Calculated properties

Task: estimate the r²SCAN result for CoFe₆Ge (C2/m).
Answer: volume 11.8 Å³ per atom

Task: estimate the r²SCAN result for the point defect Na_In⁰ in InBiNa₂Se₄ (P2/m) (32-atom cell).
Answer: calculated widest DOS gap near the Fermi level EF 1.508 eV and calculated highest occupied to lowest unoccupied eigenvalue gap 0.000 eV

Task: estimate the HSE06 result for Y6Ga2SeS11 (Cm).
Answer: volumetric mass density 3.981 g/cm³, average distance from each atom to its closest neighbor 2.487 Å, a 13.31 Å, b-axis lattice constant 10.69 Å, cell length c 6.477 Å and angle β between the conventional lattice vectors a and c 90.17 deg

Task: estimate the HSE06 result for AlSr₂GeAs (P2₁/m).
Answer: calculated electronic band gap 0.61 eV

Task: estimate the HSE06 result for the (001) surface of NiSbO2 (C2221) (9.8 Å film).
Answer: maximum site-projected spin moment 1.054 Bohr magnetons

Q: What does r²SCAN give for Sc₃Y₂LaO₉ (Cm)?
A: The average distance from Y to its 7 nearest neighbors is 2.346 Å.

Task: estimate the PBEsol result for the point defect Va_Ge⁰ in ordered Sn₀.₅Ge₀.₅S₀.₅Te₀.₅ (Pm) (32-atom cell).
Answer: mean radial displacement of the defect's first coordination shell (positive outward) 0.725 Å and max. displacement of host atoms 0.731 Å

Task: estimate the DD-RSH-CAM result for the point defect Mg_Li (site 3 of 3) in TaLi₃O₄ (P2/c) (1 in 12) (remark: doubtful: the moment doesn't fit the electron count, so bands are partly filled on this k-mesh).
Answer: calculated widest DOS gap near the Fermi level EF 5.666 eV, calculated highest occupied to lowest unoccupied eigenvalue gap 0.000 eV, M_tot per cell 0.750 Bohr magnetons and maximum site-projected spin moment 0.185 Bohr magnetons
In the lab, undoped TaLi3O4 (alloy, Fm-3m) shows a band gap of 4.65 eV.

Q: What does PET-OMat-S (machine-learned potential) give for Sn substituting for Si in Ti2Mn2Ir2GaSi (P-4m2) (1 in 4)?
A: The substitution energy is 1.57 eV.

Task: estimate the N12 result for ordered Cd₁.₅Zn₆.₅AuSe₆Te₃ (P1) (close pair) (remark: doubtful: it includes the strain energy of another functional's geometry).
Answer: defect pairing energy (negative when pairing is favourable) -0.649 eV

Q: What does r²SCAN give for the point defect Ca_Ba in SrBa₂S₃ (P3̄m1) (1 in 18)?
A: The a is 4.434 Å, the cell length c is 10.89 Å, the mean dopant–neighbour distance over the 6 closest atoms is 3.024 Å and the ΔV/V (per-atom volumes) is -1.083 %.

Q: What does PBEsol give for the point defect Va_Ag⁰ (4-fold site) in Al₄GaAg₃Sr₂ (P4̄m2) (30-atom cell)?
A: The electronic DOS in a window of about ±0.4 eV centered on the Fermi energy is 0.471 states/eV per atom.

Q: What does r2SCAN+rVV10 give for CaGe2As2 (R-3m)?
A: The a is 3.935 Å, the cell length c is 24.80 Å, the volumetric mass density is 5.020 g/cm³, the average distance from each atom to its closest neighbor is 2.664 Å and the mean spacing of neighbouring layers is 8.268 Å.

Task: estimate the r²SCAN result for the point defect I_Te (site 2 of 3) in ZnCd₂Te₃ (Cc) (1 in 18).
Answer: a 7.914 Å, b-axis lattice constant 13.67 Å, cell length c 7.835 Å, mean dopant–neighbour distance over the 4 closest atoms 3.034 Å and ΔV/V (per-atom volumes) 1.564 %

Task: estimate the GW (G₀W₀@PBEsol) result for the (101) facet of Cs₂TeCl₄Br₂ (I4/mmm) (12.2 Å film).
Answer: calculated minimum direct band gap 4.683 eV

Task: estimate the r²SCAN result for Ca₃SiO₅ (P6₃mc).
Answer: a 7.193 Å and cell length c 5.464 Å